Within M11, SrCa2S3 (No. 164) is found to have a calculated E_g^dir of 8.775 eV. Experiment gives unstrained TaNO (C2/m) a smallest direct gap of 2.59 eV (powder, optical). Within HSE06, γ-TaNO (-3% strain applied along the [001] axis) is found to have a calculated E_g^dir of 3.619 eV. KY2NbO6 (No. 12) was studied in MGGAC, where its calculated E_g^dir equals 4.481 eV. Within HSE12s, Tl2LiIrCl6 (No. 87) is found to have a calculated E_g^dir of 3.196 eV, a harmonic mean of the directional hole effective masses of 1.433 m_e, a Voigt–Reuss–Hill shear modulus of 7.03 GPa, a polycrystalline Young's modulus (Hill) of 19.32 GPa, an elastic stiffness coefficient c11 of 46.93 GPa and an elastic stiffness coefficient c12 of 14.81 GPa. In experiments on unstrained In2S3 (β, I41/amd), the smallest direct gap is 2.0 eV (300 K, optical). In2S3 (C2/m) (+1% biaxial strain in the (001) plane) was studied in HSE06, where its calculated E_g^dir equals 1.858 eV. In experiments on KNa2Sb (Fm-3m), the band gap is 1.0 eV. Within B3PW91, KNa2Sb (No. 225) is found to have a calculated E_g^dir of 1.943 eV. Within HSE06, PtZnF4 (No. 82) (keeping the PdZnF4 lattice) is found to have a calculated E_g^dir of 4.214 eV. TeAsBr (P3m1) was studied in HSE06+D3(BJ), where its calculated E_g^dir equals 1.375 eV, its harmonic mean of the directional hole effective masses equals 0.609 m_e, its Voigt–Reuss–Hill shear modulus equals 22.95 GPa, its polycrystalline Young's modulus (Hill) equals 56.59 GPa, its elastic stiffness coefficient c11 equals 88.24 GPa and its elastic stiffness coefficient c12 equals 20.05 GPa. Al2SiTe (No. 122) (sheared by +0.75% between the [001] and [100] axes) was studied in HSE06, where its calculated E_g^dir equals 1.586 eV, its strain energy per atom equals 0.190 meV per atom and its τ_shear equals 0.308 GPa. Within LDA, PtSe (P42/mmc) (on the lattice of PtS) is found to have a calculated E_g^dir of 0.624 eV. Within GLLB-SC, MgHgSi2P4 (No. 82) is found to have a calculated E_g^dir of 2.665 eV. Within GW (G₀W₀@PBE), Ca4AsSbO (No. 107) ((100) in-plane biaxial strain of +0.8%) is found to have a calculated E_g^dir of 2.451 eV. La2Ga2AlAs5 (No. 119) (keeping the In2Ga2AlAs5 lattice) was studied in HSE06, where its calculated E_g^dir equals 0.726 eV. Mg4ZnO5 (Immm) (-3% biaxial strain in the (010) plane, other dimensions held) was studied in r²SCAN, where its calculated E_g^dir equals 4.845 eV. When MgSe (zinc blende, F-43m) is measured, the band gap is 4.05 eV (300 K). Within RS-DDH, rock-salt MgSe (No. 225) is found to have a calculated E_g^dir of 3.606 eV. Within DD-r2SCANH, SnGeO4 (Pmmm) (+3% uniaxial strain along [100]) is found to have a calculated E_g^dir of 3.598 eV. Within HSE06, GaNbO4 (No. 216) (+1.5% strain applied along the [110] axis) is found to have a calculated E_g^dir of 6.549 eV. In the lab, unstrained Sb2S3 (Pnma) shows a smallest direct gap of 1.72 eV (single crystal, direct, optical absorption). stibnite Sb2S3 (No. 62) (+2% [001] uniaxial strain, lateral dimensions fixed) was studied in r2SCAN+D3(BJ), where its calculated E_g^dir equals 1.626 eV. BeZnS2 (No. 115) ((001) in-plane biaxial strain of -1.5%) was studied in HSE06, where its calculated E_g^dir equals 4.265 eV. AuGaTe2 (No. 1) ((001) in-plane biaxial strain of +1%) was studied in HSE06+D3(BJ), where its calculated E_g^dir equals 1.300 eV. Within GAM, B2NP (No. 26) is found to have a calculated E_g^dir of 1.191 eV. Within HSE06, BaLuO6I (No. 149) (biaxially strained by +3% in the (0001) plane, cell otherwise fixed) is found to have a calculated E_g^dir of 3.993 eV and a mean in-plane normal stress in the tension-positive convention of 7.157 GPa. Within HSE06, K2LiAlH6 (Fm-3m) (at 4.5 GPa) is found to have a calculated E_g^dir of 4.519 eV. Al2PBi (Pmc21) was studied in HSE06, where its calculated E_g^dir equals 0.949 eV.